PET-OMat-S (machine-learned potential) run on AsBa2S6Ta [R-3, no. 148] finished: enthalpy of formation = -1.15 eV atom⁻¹
PET-OMAD-S (machine-learned potential) run on AgPtRu3 [R3m, no. 160] finished: enthalpy of formation = 0.23 eV atom⁻¹
PBE run on ordered Ge0.25Si0.75 [P-4m2, no. 115], under biaxial strain of -3% in the (100) plane finished: c lattice constant = 5.371 Å, D_calc = 3.200 g/cc, mean NN distance = 2.348 Å, shortest center-to-vertex distance in the Ge coordination polyhedron = 2.371 Å, maximum distance from Ge to its first-shell neighbors = 2.401 Å, (100) out-of-plane strain = 1.660 %
LDA run on CrTaN2 [R-3m] (remark: doubtful: it includes the strain energy of another functional's geometry) finished: enthalpy of formation = -1.27 eV atom⁻¹
r2SCAN run on Li2VCrO4 [C2/c] finished: magnetization M = 0.62 Bohr magnetons per atom
RPBE run on alpha-CsI3Pb finished: calculated electronic band gap = 1.79 eV
WC run on hexagonal BaS3Ti [P63/mmc, no. 194] finished: enthalpy of formation = -1.90 eV atom⁻¹
PET-OMat-S+D3(BJ) (machine-learned potential) run on 3C-SiC [F-43m] finished: enthalpy of formation = -0.32 eV atom⁻¹ [measured: formation enthalpy = -65.3 kJ/mol (cubic, beta, 298.15 K)]
r2SCAN run on C4MoTaZr2 [C2/m, no. 12], under biaxial strain of -3% in the (100) plane finished: volume = 11.3 Å^3/atom
MEAM (force field) run on cubic diamond (C), under +1.8% shear between [110] and [001] finished: total energy per atom referenced to zero strain = 2.605 meV atom⁻¹, τ = 8.245 GPa
PBE run on C2CdSnZr4 [P-6m2, no. 187] finished: volume = 18.3 Å^3/atom
rSCAN run on Si4Ta5TiZr2 [Cmm2, no. 35] finished: density of states within about 0.4 eV of the Fermi energy = 0.559 states/eV per atom
AM05 run on ordered Sn0.125Si0.875 [P-43m, no. 215] (remark: without LO-TO splitting) finished: highest phonon wavenumber at q = 0 (without LO–TO splitting) = 474 cm^-1
PBEsol run on CsCu2Br3 [Cmcm], +1% uniaxial strain along [010], other dimensions held finished: calculated electronic band gap = 1.45 eV [measured: unstrained CsCu2Br3 (Cmcm): optical gap = 3.89 eV (powder, photoluminescence excitation peak at room temperature)]
HSE06@PBE run on HgTe6Zn5 [P3m1, no. 156] finished: calculated Eg^dir = 1.522 eV
PBE run on AgAl2Cu2 [R3m, no. 160] finished: volume = 14.7 Å^3/atom
PBEsol run on MnTe [P63/mmc, no. 194], at p = 4 GPa (remark: doubtful) finished: density of states within about 0.2 eV of the Fermi energy = 0.579 states/eV per atom
PBEsol run on ordered Hf0.5Ti0.5VO4 [Cmm2, no. 35], under biaxial strain of -1% in the (010) plane finished: density of states within about 0.4 eV of the Fermi energy = 0.365 states/eV per atom, spin polarization ratio near the Fermi energy = 87.91 %, highest spin moment of any atom = 0.987 μB, total energy per atom referenced to zero strain = 4.443 meV atom⁻¹, average in-plane stress (tensile positive) = -6.496 GPa
PET-OMat-S (machine-learned potential) run on CoFe2Mn2Ni3 [P4mm, no. 99], under biaxial strain of +1.5% in the (001) plane finished: total energy per atom referenced to zero strain = 2.118 meV atom⁻¹, average in-plane stress (tensile positive) = 1.650 GPa
LDA run on HfTiNb2C2N2 [P3m1], +2% uniaxial strain along [11-20] finished: volume = 10.6 Å^3/atom
PBE+D3(BJ) run on 2H delafossite CuInO2, under biaxial strain of -3% in the (0001) plane finished: volume = 13.5 Å^3/atom [measured: unstrained CuInO2 (R-3m): volume = 13.60 Å³/atom (diffraction)]
PBE run on CoN [F-43m], -3.6% uniaxial strain along [111], other dimensions held finished: lowest Γ-point phonon frequency excluding acoustic modes (imaginary reported as negative) = 640.6 cm^-1
PBEsol run on CdPbSSe [R3m, no. 160] finished: hole eff. mass (directional harmonic avg.) = 0.457 m_0
GFN1-xTB (tight binding) run on CoAuNi2Si4 [Pm] (remark: doubtful: it relaxed to a cell whose proportions differ from the given one's by over 8%; without LO-TO splitting) finished: highest phonon wavenumber at q = 0 (without LO–TO splitting) = 339 cm^-1